[PBEsol] NiCoPt₂ (space group Cmmm), (010)-plane biaxial strain: -1%: calculated bandgap = 0.00 eV
[r2SCAN] WVN₂ (space group P4/mmm), in the unit cell of ZrVN₂: density of states within about 0.2 eV of the Fermi energy = 0.645 states/eV per atom, average Fermi velocity = 3.309 10⁵ m/s
[WC] CoNiO₄, ultrathin sheet: density of states within about 0.2 eV of the Fermi energy = 0.446 states/eV per atom, DOS spin polarization near E_F = -91.81 %, maximum spin magnetic moment on a single atom = 0.755 μ_B
[Stillinger-Weber (force field)] CdZn₂Te₃ (space group I-4m2), shear strain of +1.5% between the [001] and [110] directions: total energy per atom referenced to zero strain = 0.460 meV per atom, shear stress σ_s = 0.331 GPa
[HSE06] GeSi₃ (space group P-4m2), (001)-plane biaxial strain: -1.5%: calculated bandgap = 0.77 eV
[revPBE] PbAlS₂F (space group P4/mmm) (remark: doubtful): hole effective mass m_h* harmonically averaged over directions = 0.771 m_0
[PBE] V₂Se₃S, ultrathin sheet: net magnetization = 0.23 Bohr magnetons per atom
[PET-OMAD-S (machine-learned potential)] Pt₃Cd₃Ga₂ (space group Pmm2): formation energy = -0.20 eV atom⁻¹
[PET-MAD-S 1.6 (machine-learned potential)] Ta4InTe4Se4 (space group F-43m) (remark: without LO-TO splitting): highest phonon wavenumber at q = 0 (without LO–TO splitting) = 233 cm⁻¹
[PW91] WTaIrPt (space group Pmm2): density of states within about 0.2 eV of the Fermi energy = 0.682 states/eV per atom, average Fermi velocity = 4.150 10⁵ m/s
[r2SCAN] V₅Mn₅Si₆ (space group P31m) (remark: not the ground state; doubtful): density of states within about 0.4 eV of the Fermi energy = 0.651 states/eV per atom, DOS spin polarization near E_F = 8.18 %, maximum spin magnetic moment on a single atom = 3.105 μ_B
[MACE-MPA-0 (machine-learned potential)] Mn2ZrTiO6 (space group R3), +3.6% biaxial strain in the (0001) plane (remark: not the ground state): total energy per atom referenced to zero strain = 30.37 meV per atom, mean in-plane stress σ_∥ (positive = tensile) = 10.89 GPa
[PET-OMat-S (machine-learned potential)] TaMo3N2 (space group C2/m): bulk modulus = 270 GPa
[LDA] BPO₄ (space group I222), +3% [100] uniaxial strain: electron effective mass = 1.07 m_0
[MACE-MPA-0 (machine-learned potential)] CaZn₂ (space group P6/mmm), (0001)-plane biaxial strain: -2%: V/N = 21.7 Å³/atom
[PET-OMAD-S (machine-learned potential)] B27 TiSi: V/N = 14.5 Å³/atom
[PBEsol] In2GaAlN4 (space group Pm): V/N = 13.0 Å³/atom
[PBE] AuAg (space group R-3m): density of states within about 0.2 eV of the Fermi energy = 0.285 states/eV per atom, average Fermi velocity = 13.26 10⁵ m/s
[PBEsol] AlIn₂GaAs₂Bi₂ (space group Pmm2) (remark: without LO-TO splitting): highest phonon wavenumber at q = 0 (without LO–TO splitting) = 302 cm⁻¹
[PBE] Mn2TeSe (space group P3m1), spins ferromagnetic (remark: doubtful): density of states within about 0.4 eV of the Fermi energy = 0.425 states/eV per atom, DOS spin polarization near E_F = -35.41 %
[HSE06] Hf2ZrSiO8 (space group Pm), on the lattice of Hf2ZrTiO8: calculated smallest valence-to-conduction band gap at the same k-point = 5.612 eV
[r2SCAN] SiO2 (space group P6522), +1.5% uniaxial strain along [0001] (remark: without LO-TO splitting): highest phonon wavenumber at q = 0 (without LO–TO splitting) = 1258 cm⁻¹ [experiment: unstrained SiO2 (P42/mnm): highest zone-centre phonon 966.2 cm⁻¹ (Raman)]
[PBEsol] Sc₃BiO₆ (space group R3), R3 atomic arrangement with 50% mixed pairs: V/N = 12.5 Å³/atom
[PBEsol] Na₃AsS₃ (space group R3c): hole effective mass m_h* harmonically averaged over directions = 1.343 m_0, shear modulus (VRH average) = 13.55 GPa, polycrystalline Young's modulus (Hill) = 34.31 GPa, C11 = 52.58 GPa, C12 = 22.28 GPa
[PBEsol] InGaAsSb (space group I-4m2): relative energy E_rel (reference: Pmm2 ordering) = 3.380 meV per atom
[PET-OMat-S+D3(BJ) (machine-learned potential)] Cd4AsPCl2 (space group P1): shear modulus (VRH average) = 7.85 GPa, polycrystalline Young's modulus (Hill) = 20.79 GPa, maximum zone-centre phonon frequency ω_max of the modelled cell = 354.5 cm⁻¹, E − E(Pm order, 46% unlike pairs) = -42.75 meV per atom
[PBEsol] TiMoN₂ (space group P-6m2), (0001)-plane biaxial strain: -0.5%: V/N = 9.6 Å³/atom
[LDA] HfPtSn (space group F-43m): electron effective mass = 0.75 m_0
[LDA] CdHgSeTe (space group R3m): V/N = 30.7 Å³/atom
[GW (G₀W₀@PBEsol)] cubic BaZrO₃, (001)-plane biaxial strain: +3%: calculated bandgap = 4.40 eV [experiment: unstrained BaZrO3 (cubic perovskite, Pm-3m): band gap 5.3 eV]
[LDA] SbTaP2I2 (space group P-6m2), at 1 GPa: V/N = 25.3 Å³/atom
[HSE06@PBE] Zr2N2S (space group P63/mmc), +2.25% shear strain between [1-100] and [11-20]: calculated smallest valence-to-conduction band gap at the same k-point = 2.804 eV